With MACE-MPA-0 (machine-learned potential), we obtain for B2NAs in P-6m2, no. 187 (remark: doubtful: it includes the strain energy of another functional's geometry) a formation energy per atom of 0.66 eV atom⁻¹.
With PBE+D3, we obtain for SnSi3O8 in Immm, no. 71 (remark: doubtful: it includes the strain energy of another functional's geometry) a formation energy per atom of -2.34 eV atom⁻¹.
With DFT-PBEsol, we obtain for Bi3Fe2AlO9 in Cmmm, no. 65 a formation energy per atom of -1.48 eV atom⁻¹.
Calculations on cubic La2O3 in Ia-3, no. 206 with DFT-r2SCAN (remark: doubtful: it includes the strain energy of another functional's geometry) yield a formation energy per atom of -3.75 eV atom⁻¹. Experimentally, La2O3 (P-3m1) has a formation enthalpy of -1794.1 kJ/mol (298 K).
Calculations on Ru5GeSi4 in R-3m, no. 166 with DFT-PBE (remark: doubtful: it includes the strain energy of another functional's geometry) yield a formation energy per atom of -0.52 eV atom⁻¹.
Calculations on Ba2SrTi3O9 in Amm2, no. 38 with rSCAN (remark: doubtful: it includes the strain energy of another functional's geometry) yield a formation energy per atom of -3.45 eV atom⁻¹.
Calculations on Au3Ga3Sb2 in Pmm2, no. 25 with PW91 (remark: doubtful: it includes the strain energy of another functional's geometry) yield a formation energy per atom of -0.06 eV atom⁻¹.
Calculations on LiIn3 in Pm-3m, no. 221 with SCAN (remark: doubtful: it includes the strain energy of another functional's geometry) yield a formation energy per atom of -0.24 eV atom⁻¹.
With PBE+D3(BJ), we obtain for TiWMo2Se6Te2 in Cm a formation energy per atom of -0.57 eV atom⁻¹.
Calculations on Sc5Nb in Pmm2, no. 25 with DFT-PBE (remark: doubtful: it includes the strain energy of another functional's geometry) yield a formation energy per atom of 0.09 eV atom⁻¹.
Calculations on MoP in Pnma with DFT-PBE yield a formation energy per atom of -0.59 eV atom⁻¹.
Calculations on ScSi2NbO8 in I-4m2 with DFT (LDA) (remark: doubtful: it includes the strain energy of another functional's geometry) yield a formation energy per atom of -3.24 eV atom⁻¹.
Calculations on TiPN3 in Amm2, no. 38 with vdW-DF-cx yield a formation energy per atom of -1.05 eV atom⁻¹.
Calculations on ZrSnO4 in Pnc2, no. 30 with DFT-PBE yield a formation energy per atom of -2.51 eV atom⁻¹.
Calculations on W3SnC in Pm-3m with vdW-DF2 (remark: doubtful: it includes the strain energy of another functional's geometry) yield a formation energy per atom of 0.67 eV atom⁻¹.
Calculations on BiSbTe4 in C2/m, no. 12 with vdW-DF-C09 yield a formation energy per atom of -0.07 eV atom⁻¹.
Calculations on InGaSbAs in R3m with DFT-r2SCAN yield a formation energy per atom of -0.22 eV atom⁻¹.
With DFT-PBEsol, we obtain for FeZnB8 in C2/m, no. 12 a formation energy per atom of 0.24 eV atom⁻¹.
With DFT-PBEsol, we obtain for PtCoNi6 in P4/mmm a formation energy per atom of -0.02 eV atom⁻¹.
With r²SCAN+rVV10, we obtain for Mg2CdZnO4 in P4/mmm a formation energy per atom of -2.11 eV atom⁻¹.
Calculations on TiZr2TaSi4 in Pmmm, no. 47 with DFT-PBEsol yield a formation energy per atom of -0.53 eV atom⁻¹.
With DFT-r2SCAN, we obtain for cubic perovskite NaMgF3 (remark: doubtful: it includes the strain energy of another functional's geometry) a formation energy per atom of -3.50 eV atom⁻¹. Measurements on NaMgF3 (Pnma) find a formation enthalpy of -1702 kJ/mol (powder, 298 K, precipitation calorimetry).
With DFT (LDA), we obtain for Zn7CdS8 in P3m1, no. 156 a formation energy per atom of -0.85 eV atom⁻¹.
With PET-OMat-S (machine-learned potential), we obtain for h-BN (initially P63/mmc) (remark: doubtful: it includes the strain energy of another functional's geometry) a formation energy per atom of -1.31 eV atom⁻¹. Experimentally, it has a formation enthalpy of -60.2 kcal/mol (hexagonal, 298 K, fluorine combustion calorimetry).
With DFT-PBE, we obtain for TaTi2N3 in P-6m2 a formation energy per atom of -1.32 eV atom⁻¹.
With DFT (LDA), we obtain for GaSb2BN4 in Pmm2, no. 25 (remark: doubtful: it includes the strain energy of another functional's geometry) a formation energy per atom of 0.33 eV atom⁻¹.
With DFT-r2SCAN, we obtain for Ni9Pt2Co in P4/mmm, no. 123 (remark: doubtful: it includes the strain energy of another functional's geometry) a formation energy per atom of -0.06 eV atom⁻¹.
With DFT-r2SCAN, we obtain for Hg5Se4Te in I-4m2, no. 119 (remark: doubtful: it includes the strain energy of another functional's geometry) a formation energy per atom of -0.22 eV atom⁻¹.
Calculations on KLiTa2O6 in Cmmm, no. 65 with DFT-PBEsol yield a formation energy per atom of -2.70 eV atom⁻¹.
With LAK, we obtain for WNi in R-3m, no. 166 (remark: doubtful: it includes the strain energy of another functional's geometry) a formation energy per atom of 0.40 eV atom⁻¹.
With DFT-r2SCAN, we obtain for ScTlSeTe in R3m, no. 160 (remark: doubtful: it includes the strain energy of another functional's geometry) a formation energy per atom of -1.27 eV atom⁻¹.
With DFT-r2SCAN, we obtain for TlSbS3 in Pnma a formation energy per atom of -0.23 eV atom⁻¹.